Q: What does PBE+D3(BJ) give for hexagonal ordered AlSe0.5S0.5 [P-6m2, #187] (+1.5% (0001) biaxial strain)?
A: The volume is 23.4 Å³/atom.

As measured, MnO2 (I4/m) has a volume of 11.43 Å³/atom (diffraction).
Task: estimate the r2SCAN meta-GGA result for MnO2 [I4/m] (no spin).
Answer: volume 10.7 Å³/atom

As measured, MgO5Ti2 (Cmcm) has a volume of 11.37 Å³/atom (diffraction).
Q: What does rigid-ion Morse (force field) give for pseudobrookite-type MgO5Ti2?
A: The volume is 11.7 Å³/atom.

Q: What does MACE-MPA-0 (machine-learned potential) give for Mo9PtNiCu [P4mm] (+2.4% biaxial strain in the (001) plane)?
A: The volume is 15.0 Å³/atom.

Experiment gives LaTe (Fm-3m) a volume of 32.91 Å³/atom (diffraction).
Q: What does r2SCAN meta-GGA give for rock-salt LaTe [Fm-3m]?
A: The volume is 34.2 Å³/atom.

Task: estimate the SevenNet-0 (machine-learned potential) result for Ca6ZrO8 [Fm-3m].
Answer: volume 14.9 Å³/atom

Task: estimate the SevenNet-0 (machine-learned potential) result for Ta2CN [P4/nmm] (+2% biaxial strain in the (100) plane).
Answer: volume 11.3 Å³/atom

Task: estimate the PBE+D3(BJ) result for Janus SSeSn (-0.75% (0001) biaxial strain).
Answer: volume 23.8 Å³/atom

Measurements on B2Mo (P6/mmm) find a volume of 8.27 Å³/atom (diffraction).
Task: estimate the r2SCAN meta-GGA result for hexagonal B2Mo [P63/mmc, #194].
Answer: volume 9.1 Å³/atom

Experiment gives CSi (24-layer polytype, R3m) at ambient pressure a volume of 10.37 Å³/atom (diffraction).
Q: What does DFT (PBE) give for 4H-CSi [P63mc, #186] (at 4 GPa)?
A: The volume is 10.4 Å³/atom.

In the lab, F3KSn (P-1) shows a volume of 19.00 Å³/atom (293 K, diffraction).
Task: estimate the DFT (PBEsol) result for cubic F3KSn [Pm-3m, #221].
Answer: volume 20.1 Å³/atom

Task: estimate the BLYP result for trigonal ordered HgS0.5Se0.5 [P3m1, #156].
Answer: volume 30.9 Å³/atom